When Co5Al2Cu [P3m1] is calculated with EAM (force field), the volume per atom is 12.3 A^3/atom.
Measurements on CuGaO2 (R-3m) find a volume of 11.32 Å³/atom (diffraction). When 2H-copper gallium oxide is calculated with MACE-MPA-0 (machine-learned potential), the volume per atom is 11.5 A^3/atom.
We ran DFT-PBE on tetragonal FeLiMg6O8 [P4/mmm, no. 123] and found that its volume per atom is 9.4 A^3/atom.
Measurements on unstrained V2Zr (Fd-3m) find a volume of 17.09 Å³/atom (diffraction). We ran DFT-PBEsol on C15 V2Zr (-2.4% biaxial strain in the (001) plane) and found that its volume per atom is 15.8 A^3/atom.
When NbTi3Si4 [Pmmm] (+0.75% biaxial strain in the (100) plane) is calculated with PET-MAD-S 1.6 (machine-learned potential), the volume per atom is 14.9 A^3/atom.
When tetragonal Ba2O6SnZr [P4/mmm, no. 123] is calculated with rigid-ion Morse (force field), the volume per atom is 14.4 A^3/atom.
When MoP (P-6m2) is measured, the volume is 14.35 Å³/atom (diffraction). We ran PET-OMat-S (machine-learned potential) on hexagonal molybdenum phosphide and found that its volume per atom is 14.5 A^3/atom.
We ran PET-MAD-S 1.6 (machine-learned potential) on orthorhombic Be4CdSSe4 [Imm2, no. 44] and found that its volume per atom is 18.6 A^3/atom.
We ran DFT-PBEsol on ReMnPt4Ga2 [R-3m] (at 1.5 GPa) (remark: doubtful: the cell may not be fully relaxed) and found that its volume per atom is 14.7 A^3/atom.
When Cu2SnS3 (Cc) is measured, the volume is 20.11 Å³/atom (diffraction). When mohite (dicopper tin trisulfide) is calculated with DFT-PBE, the volume per atom is 20.7 A^3/atom.
When monoclinic GeK2O4Pb [C2, no. 5] is calculated with LAK, the volume per atom is 17.9 A^3/atom.
We ran DFT (LDA) on 3R-MoSSe and found that its volume per atom is 17.9 A^3/atom.
We ran DFT (LDA) on orthorhombic B2Ga2N3P [Pmm2, no. 25] and found that its volume per atom is 13.1 A^3/atom.
When orthorhombic NbO4V [Pmmm, no. 47] (+0.5% biaxial strain in the (001) plane) is calculated with DFT-PBE, the volume per atom is 11.3 A^3/atom.
We ran DFT-PBEsol on B20 PtAl [P213] and found that its volume per atom is 14.4 A^3/atom.
Experimentally, TiC (Fm-3m) has a volume of 10.13 Å³/atom (diffraction). We ran DFT-PBEsol on hexagonal titanium monocarbide (TiC) [P6_3mc, no. 186] and found that its volume per atom is 11.5 A^3/atom.
When rhombohedral C5Hf2Si3 [R3m, no. 160] is calculated with DFT-PBE, the volume per atom is 12.7 A^3/atom.
When Fe7Ir [P-6m2] (at 4 GPa) is calculated with DFT-PBEsol, the volume per atom is 10.3 A^3/atom.
We ran DFT-PBEsol on tetragonal GeSb2Se4 [I-4m2, no. 119] and found that its volume per atom is 25.4 A^3/atom.
Experimentally, unstrained SbI3 (R-3) has a volume of 42.20 Å³/atom (diffraction). When trigonal antimony triiodide (+3% biaxial strain in the (0001) plane) is calculated with PBE+D3(BJ), the volume per atom is 42.0 A^3/atom.
We ran MACE-MPA-0 (machine-learned potential) on Sn3GeSi2N8 [Pm] and found that its volume per atom is 13.8 A^3/atom.
We ran LAK on rhombohedral AuClSbSc [R3m, no. 160] (at 1.5 GPa) and found that its volume per atom is 26.2 A^3/atom.
We ran DFT-r2SCAN on trigonal Cl9CsW3 [P-3, no. 147] (+1.6% biaxial strain in the (0001) plane) and found that its volume per atom is 27.2 A^3/atom.
We ran SevenNet-0+D3(BJ) (machine-learned potential) on rhombohedral Ba2BiO6Ta (-1.6% biaxial strain in the (0001) plane) and found that its volume per atom is 15.8 A^3/atom.
We ran PBE+U on FeGaF5 [Cmcm] and found that its volume per atom is 13.3 A^3/atom.
We ran SCAN on TlInBi2 [P4/mmm] and found that its volume per atom is 30.4 A^3/atom.
We ran DFT-PBE on GaSn [R-3m] and found that its volume per atom is 24.1 A^3/atom.
In experiments on Ag (Fm-3m), the volume is 17.06 Å³/atom (diffraction). We ran DFT-r2SCAN on cubic elemental silver (Ag) [Fm-3m, no. 225] and found that its volume per atom is 17.4 A^3/atom.
Experimentally, unstrained ZnF2 (P42/mnm) has a volume of 11.55 Å³/atom (diffraction). We ran PET-OMAD-S (machine-learned potential) on rutile ZnF2 [P42/mnm] (+0.8% biaxial strain in the (001) plane) and found that its volume per atom is 11.7 A^3/atom.
When orthorhombic Al4As3P [Amm2, no. 38] (+2.25% biaxial strain in the (001) plane) is calculated with PET-OMat-S+D3(BJ) (machine-learned potential), the volume per atom is 22.6 A^3/atom.
When Dy6Eu4Si17 [Imm2] is calculated with PBE+U, the volume per atom is 21.1 A^3/atom.
When tetragonal C2Hf5N3 [I4/mmm, no. 139] (-2.4% uniaxial strain along [001]) is calculated with PET-OMat-S (machine-learned potential), the volume per atom is 11.8 A^3/atom.